* Cd1 Pd4 Sc3 in R-3m, rhombohedral: DFT-r2SCAN average Sc Bader charge 1.62 e, average Pd Bader charge -1.24 e, average Cd Bader charge 0.10 e
* Au1 Mg1 Zn4 in F-43m, cubic: DFT-r2SCAN average Mg Bader charge 1.60 e, average Au Bader charge -1.03 e, average Zn Bader charge -0.14 e
* Ge1 Mn1 Ni2 in Cmcm, orthorhombic: DFT-r2SCAN imaginary part of the dielectric constant due to interband transitions at 3 eV 13, imaginary part of the dielectric constant due to interband transitions at 5 eV 9.2
* Cu3 La1 Ni4 O12 in Im-3, cubic: r2SCAN+U spontaneous magnetization 0.24 T, spin polarization at the Fermi level 100 %
* Mg3 Sr4 Zn2 in C2/m, monoclinic: DFT-r2SCAN (remark: metallic, and in good metals electrons carry most of the heat) ratio of bulk to shear moduli (K/G) 1.74, longitudinal acoustic velocity 3.49 km/s, S-wave velocity VS 1.99 km/s, average sound speed v_avg 2.21 km/s, characteristic Debye temperature Θ 205 K, κ_min 0.40 W/m·K
* Ba2 Bi3 Li1 Pd4 in P-4m2, tetragonal: r2SCAN+rVV10 Fermi-level density of states g(EF) in the presence of SOC 0.44 per eV per atom
* C1 In1 Ti6 in R-3, rhombohedral: DFT-r2SCAN stiffness coefficient c15 -17.3 GPa
* Cu1 Pt1 Ta1 in P-6m2, hexagonal: DFT-r2SCAN optical absorption per unit volume of a small spherical particle in water between 400 and 700 nm 9.2 μm²/μm³, optical absorption per unit volume of a small spherical particle in water between 700 and 1350 nm 6.9 μm²/μm³
* Mo3 Si3 W2 in Ibam, orthorhombic: DFT-r2SCAN L* value 78, redness (a*) 3, b* -2, C* 3
* Ge1 S3 Te4 Y8 in R-3m, rhombohedral: r2SCAN+rVV10 B0 77 GPa
* Hf6 In1 Mg1 in P4/mmm, tetragonal: DFT-r2SCAN optical dielectric constant (real part, 633 nm) -3.1, absorptive part ε2 of the complex permittivity for 633 nm light 23
* F6 Ti1 Y1 in Immm, orthorhombic: r2SCAN+U theoretical density 2.91 g/cm³
* O2 Sr1 Zn1 in R-3m, rhombohedral: r2SCAN with spin–orbit coupling Eg (r2SCAN+SOC) 2.79 eV [measured: O2 Sr1 Zn1 (Pnma): band gap 3.95 eV (nanostructure, optical absorption edge)]
* Al1 Au6 Cu1 in Cmmm, orthorhombic: DFT-r2SCAN dNN(Cu–Au) 2.62 Å, dNN(Au–Al) 2.63 Å
* C14H18O2 in P-1, triclinic: r2SCAN+rVV10 shifted to the HSE06 gap long-wavelength limit of the optical refractive index n∞ 1.69, clamped-ion dielectric permittivity ε(∞) 2.85, real refractive index (589 nm) 1.72, Δn(λ → ∞) 0.174, optical birefringence at 589 nm 0.202, Abbe number Vd 31
* La3YAs4 in Cmmm: r2SCAN+rVV10 B0 74 GPa
* La1 O2 Pr1 Te1 in I4mm, tetragonal: DFT-r2SCAN electron density-of-states effective mass 5.4 mₑ, NC (300 K) 3.2e+20 cm^-3, energy offset of the second conduction band from the first 1.00 eV, mh* 0.56 mₑ, mdh* 3.0 mₑ, valence-band effective DOS at 300 K 1.3e+20 cm^-3
* Ca2TiIr4Ge3 in P-4m2: DFT-r2SCAN per-atom electron population of the occupied Ti(3d) states 2.8, occupied Ti 3d band centre relative to EF -2.55 eV, per-atom electron population of the occupied Ir(5d) states 8.2, occupied Ir 5d band centre relative to EF -3.09 eV, per-atom electron population of the occupied Ge(4s) states 1.5, occupied Ge 4s band centre relative to EF -9.68 eV
* HfZrNb2Ge2 in I4mm: DFT-r2SCAN optical reflectivity R at 450 nm 51 %, optical reflectivity R at 550 nm 56 %, optical reflectivity R at 633 nm 55 %, optical reflectivity R at 650 nm 54 %
* Al1 Rh2 Y6 in Immm, orthorhombic: DFT-r2SCAN NN Rh–Rh separation 2.67 Å, dNN(Y–Rh) 2.72 Å, dNN(Y–Al) 3.08 Å
* Cs2 Li2 P2 Se6 in C2/m, monoclinic: r2SCAN+rVV10 shifted to the HSE06 gap calculated optical absorption onset relative to Eg 0.55 eV, direct absorption onset at α = 10 μm⁻¹ 3.69 eV, direct absorption coefficient at 589 nm 0.00 per μm, η_max of an ideal 0.5 μm thick solar cell (direct transitions only) 6.8 %
* Hf2 Mg3 N6 Ta1 in C2/m, monoclinic: DFT-r2SCAN per-atom electron population of the occupied Hf(5d) states 2.1, occupied Hf 5d band centre relative to EF -5.35 eV, per-atom electron population of the occupied Ta(5d) states 2.9, occupied Ta 5d band centre relative to EF -5.31 eV, per-atom electron population of the occupied N(2p) states 4.5, occupied N 2p band centre relative to EF -4.80 eV
* Ag2 As1 Mg2 O6 in C2/m, monoclinic: DFT-r2SCAN formation energy per atom -1.6 eV atom⁻¹
* La1 Mg4 Ni2 in P4_2/mnm, tetragonal: DFT-r2SCAN formation energy per atom -0.1 eV atom⁻¹